Computed values

1. Cs2TiCl6 [Fm-3m]: PBE0 theoretical largest eigenvalue gap in the neighborhood of the Fermi level 4.431 eV, theoretical energy gap between occupied and unoccupied states 4.431 eV [experiment: Cs2TiCl6 (Fm-3m): optical gap 2.54 eV (film, optical absorption onset)]